SevenNet-0 (machine-learned potential) predicts that NbVP2 [Imm2] (-4.5% biaxial strain in the (001) plane) has a volume of 14.3 Å³/atom.

PBEsol predicts that InAl5Sb6 [#21] has a volume of 30.1 Å³/atom.

WC predicts that AlIn2Ga3N6 [Cm] (+0.5% uniaxial strain along [100]) has an electron effective mass of 0.12 m_e.

PBE predicts that Rh2O3(II)-type indium oxide (+6.75% shear, axes [010] and [100]) has a mean distance to the nearest neighbour of 2.161 Å, a shortest distance from In to its first shell of neighbours of 2.149 Å and a longest distance from In to its first shell of neighbours of 2.386 Å.

RPBE gives ordered ZnS0.75Se0.25 [#156] a formation energy of -0.75 eV/atom.

PBEsol gives HfSiC2 [P3m1] a density of 7.391 g/cm³, a mean distance to the nearest neighbour of 1.973 Å, a lattice constant a of 3.288 Å, a lattice constant c of 16.60 Å and a mean distance from the Hf site to its 4 nearest neighbours of 2.116 Å.

LDA gives Sr2FeOsO6 [#139] (remark: doubtful) a density of states within about 0.4 eV of the Fermi level of 0.564 states/eV per atom and a largest spin moment on one atom of 3.544 μB.

r2SCAN predicts that Al3PAs2 [#8] has a hole mass (harmonic mean over directions) of 0.298 m_e.

PBEsol gives ordered Si0.625Ge0.375 [#215] a volume of 21.1 Å³/atom.

SCAN predicts that h-boron nitride (under biaxial strain of +1.5% in the (0001) plane) has a calculated band gap of 3.87 eV. As measured, unstrained BN (hexagonal, P63/mmc) has a band gap of 5.96 eV.

PBE predicts that MgZn3O4 [P-43m] has a lattice constant a of 4.616 Å, a density of 4.803 g/cm³ and a mean distance to the nearest neighbour of 1.991 Å.

TPSS gives lead titanate [#221] (in the PbCrO3 lattice) a calculated band gap of 1.51 eV.

PBEsol gives Ga3N2P [P3m1] a volume of 14.0 Å³/atom.

PBE predicts that tungsten diphosphide [#36] has a density of states within about 0.2 eV of the Fermi level of 0.181 states/eV per atom.

PBE predicts that CsCl-type MgAg has a volume of 18.5 Å³/atom. In experiments on it, the volume is 18.16 Å³/atom (diffraction).

PET-OMAD-S+D3(BJ) (machine-learned potential) gives W4Se5Te3 [P3m1] a lowest optical phonon at the zone centre (negative if imaginary) of 20.22 cm⁻¹.

PET-OMat-S (machine-learned potential) gives HfNbO4 [#31] a shear modulus (Hill average) of 85.33 GPa, a Young's modulus (Hill average) of 225.3 GPa, a Poisson's ratio (Hill average) of 0.320, a longitudinal speed of sound in a polycrystal of 6.606 km/s, a transverse speed of sound in a polycrystal of 3.399 km/s and an elastic Debye temperature of 487.4 K.

PBEsol predicts that BaAl2ZrO6 [#123] has a lowest optical phonon at the zone centre (negative if imaginary) of -254.9 cm⁻¹ and a mean electronic relative permittivity of 5.570.

LDA gives TaWN2 [#123] (in the TaNbN2 lattice) (remark: doubtful) a mean Fermi velocity of 6.301 10⁵ m/s.

PBEsol gives titanium difluoride [#225] a magnetic moment of 0.67 μB/atom.

PBEsol gives ZnSiN2 [R3m] a lowest optical phonon at the zone centre (negative if imaginary) of 162.2 cm⁻¹.

PET-OMAD-S (machine-learned potential) predicts that Y2Sc2InN5 [#160] has a formation energy of -1.52 eV/atom.

PET-OMAD-S (machine-learned potential) gives Cd3Zn3SSe5 [P3m1] an elastic constant C44 of 16.94 GPa, a Poisson's ratio (Hill average) of 0.345, a longitudinal speed of sound in a polycrystal of 3.935 km/s, a transverse speed of sound in a polycrystal of 1.916 km/s and an elastic Debye temperature of 220.2 K.

HSE06@PBE gives Ca5Ga2As6 [#55] a calculated band gap of 0.73 eV.